First-principles data

We ran DFT-PBEsol on YCuSi in P63/mmc and found that its atomic volume is 18 Å³ per atom. As measured, it has a volume of 18.49 Å³/atom (diffraction). We ran r2SCAN+rVV10 on CdSiP2 in I-42d and found that its atomic volume is 21 Å³ per atom. When triclinic V2Zn3O8 in P-1 is calculated with r2SCAN+U, the atomic volume is 12 Å³ per atom. We ran r2SCAN+rVV10 on tetragonal ordered MgTe0.8S0.2 in I-4m2 and found that its atomic volume is 31 Å³ per atom.